DFT results

formula & space group & system & theory & remark & result & expt. \\
\hline
PbTiO3 & P4mm & - & DFT (PBEsol) & - & cell parameter a 3.872 Å; density 8.031 g/cc; average nearest-neighbor distance 1.998 Å; minimum distance from Ti to its nearest neighbors 1.772 Å; maximum first-shell bond length around titanium 1.965 Å & a = 3.902, c = 4.156 Å (tetragonal perovskite, single crystal, 298 K, neutron diffraction), density 7.82 g/cm³ (macedonite, tetragonal perovskite) \\
NbRuRhAl & P4mm & - & DFT (PBEsol) & - & elastic tensor component C13 193.0 GPa; elastic tensor component C33 305.5 GPa; elastic tensor component C44 110.7 GPa; ħω_p (directional average) 4.868 eV; in-plane Drude plasma frequency 5.021 eV; Drude plasma energy ħω_p along the c axis 4.545 eV & - \\
Tl & P63/mmc & at 2 GPa & DFT (PBEsol) & - & bulk modulus K 47 GPa & Tl (hcp, P63/mmc) at ambient pressure: bulk modulus 35.9 GPa \\
vacancy-ordered double perovskite Cs2TeCl6 & - & - & DFT-LDA & - & harmonic average of the effective mass of holes over crystal directions 2.020 m_0 & - \\
cubic BaCl2 & Fm-3m & under 4 GPa & DFT-LDA & - & volume 27.9 Å³ per atom & BaCl2 (Fm-3m) at ambient pressure: volume 32.95 Å³/atom (diffraction) \\
hexagonal HfAl2 & P6/mmm & - & DFT-LDA & doubtful & mean density of states in a window of roughly ±0.2 eV centred on E_F 0.472 states/eV per atom & - \\
tetragonal RuCoNiAl3 & P4mm & - & DFT (PBEsol) & without LO-TO splitting & highest Γ-point phonon frequency 393 1/cm & - \\
NaLi2Sb & Fm-3m & at 7.5 GPa & r2SCAN0 & - & calculated band gap 2.42 eV & - \\
tetragonal ZrCO4 & I41/amd & - & vdW-DF & - & ΔH_f -2.33 eV per atom & - \\
cubic Al & Fm-3m & under 5 GPa & PET-OMAD-S (machine-learned potential) & - & polycrystalline longitudinal elastic wave velocity v_l 7.543 km/s; transverse wave speed c_T in a polycrystalline solid 3.961 km/s; Debye temperature derived from elastic moduli 531.3 K & Al (Fm-3m) at ambient pressure: longitudinal speed of sound 6.42 km/s (approximate), transverse speed of sound 3111 m/s, or 3.111 km/s (isotropic, derived from tabulated elastic moduli); Al (fcc, Fm-3m) at ambient pressure: Debye temperature 420 K (approximate) \\
orthorhombic WNbCSi & Pmm2 & - & r2SCAN meta-GGA & - & density 9.664 g/cc; average nearest-neighbor distance 2.311 Å; cell parameter a 2.854 Å; b-axis length 2.892 Å; unit-cell edge length c 6.598 Å; mean distance between the niobium site and the 2 closest atoms 2.256 Å & - \\
B1 SrO & - & (111) biaxial strain, ε = +0.5% & DFT (PBEsol) & - & calculated min. direct gap 3.239 eV & SrO (Fm-3m): smallest direct gap 5.79 eV (at X, at an unstated temperature, by optical measurements, on a single crystal) \\
alpha-Mg3Sb2 & - & -0.5% uniaxial strain parallel to [11-20] & PET-MAD-S 1.6+D3(BJ) (machine-learned potential) & - & volume 25.5 Å³ per atom & unstrained Mg3Sb2 (P-3m1): volume 26.18 Å³/atom (diffraction) \\
hexagonal ordered NbAs0.5P0.5 & P-6m2 & - & r2SCAN meta-GGA & - & elastic tensor component C13 138.4 GPa; elastic tensor component C33 381.3 GPa; elastic tensor component C44 176.8 GPa; ħω_p (directional average) 2.029 eV; in-plane Drude plasma frequency 1.720 eV; Drude plasma energy ħω_p along the c axis 2.537 eV & - \\
trigonal GaBNP & P3m1 & - & AM05 & - & m_e* 0.24 m_0 & - \\
delta-TiCu & - & - & DFT (PBEsol) & without LO-TO splitting & highest Γ-point phonon frequency 246 1/cm & - \\
trigonal NaGe2 & P-3m1 & - & PET-OMAD-S (machine-learned potential) & - & volume 23.4 Å³ per atom & - \\
hexagonal CuAl & P-6m2 & - & DFT (PBEsol) & - & volume 13.2 Å³ per atom & CuAl (C2/m): volume 14.03 Å³/atom (diffraction) \\
cubic ordered ZnSe0.75S0.25 & P-43m & - & DFT (PBEsol) & - & density 5.102 g/cc; average nearest-neighbor distance 2.379 Å; cell parameter a 5.568 Å; average distance from Se to its 4 nearest neighbors 2.434 Å; average distance from S to its 4 nearest neighbors 2.346 Å & - \\
rhombohedral ordered Zn0.5Hg0.5Se0.5Te0.5 & R3m & - & DFT (PBEsol) & - & bulk modulus K 48 GPa & - \\
RbLaO2 & R-3m & - & DFT (PBEsol) & without LO-TO splitting & highest Γ-point phonon frequency 412 1/cm & - \\
L12 Ni3Ge & Pm-3m & under uniaxial strain of +2.4% in the [111] direction, other dimensions fixed & DFT-LDA & doubtful & mean density of states in a window of roughly ±0.2 eV centred on E_F 0.477 states/eV per atom & - \\
BAlP2 & P-4m2 & - & DFT (PBEsol) & without LO-TO splitting & highest Γ-point phonon frequency 694 1/cm & - \\
anatase TiO2 & - & (001) biaxial strain, ε = -1% & PET-OMat-S (machine-learned potential) & - & average κ_L at 300 K 8.028 W m-1 K-1; κ_L (⊥ c, 300 K) 9.733 W m-1 K-1; c-axis phonon thermal conductivity κ_ph at T = 300 K 4.617 W m-1 K-1; average κ_L at 300 K (isotopically pure) 8.047 W m-1 K-1 & TiO2 (I41/amd): thermal conductivity 13.9 W/(m K) (film, 345 nm, in the basal plane, 295 K, beam-offset time-domain thermoreflectance), thermal conductivity 4.3 W/(m K) (film, 345 nm, along c, 295 K, time-domain thermoreflectance); TiO2 (anatase, I41/amd): thermal conductivity 5.7 W/(m K) (300 nm polycrystalline sputtered film, through-thickness, electrical conductivity below 3 S/m, pulsed light heating thermoreflectance) \\